CuPS3 (P42/mnm): theory against experiment

Lattice constant a
- calculated, DFT-PBEsol: 5.251 Å
- calculated, DFT-HSE06: 5.429 Å
- calculated, DFT-r2SCAN: 5.318 Å
- experiment: 5.256 Å (X-ray diffraction)

Lattice constant c
- calculated, DFT-HSE06: 14.85 Å
- calculated, DFT-PBEsol: 14.8 Å
- calculated, DFT-r2SCAN: 14.9 Å
- experiment: 15.066 Å (X-ray diffraction)

Band gap
- calculated, DD-r²SCANH: 2.43 eV
- calculated, DFT-HSE06: 2.24 eV
- calculated, DFT-r2SCAN: 1.41 eV
- calculated, DD-RSH-CAM: 2.72 eV
- calculated, DFT-PBEsol: 1.15 eV
- calculated, PBEsol+U: 1.31 eV
- calculated, DFT (LDA): 1.01 eV
- calculated, WC: 1.16 eV
- calculated, PBEsol+D3: 1.12 eV
- calculated, N12-SX: 2.39 eV
- calculated, r²SCAN+rVV10: 1.35 eV
- calculated, SCAN+rVV10: 1.40 eV
- calculated, GAM: 1.52 eV
- calculated, an optimally tuned hybrid with spin-orbit coupling: 2.47 eV
- experiment: 2.2 eV (298 K, UV-vis diffuse reflectance)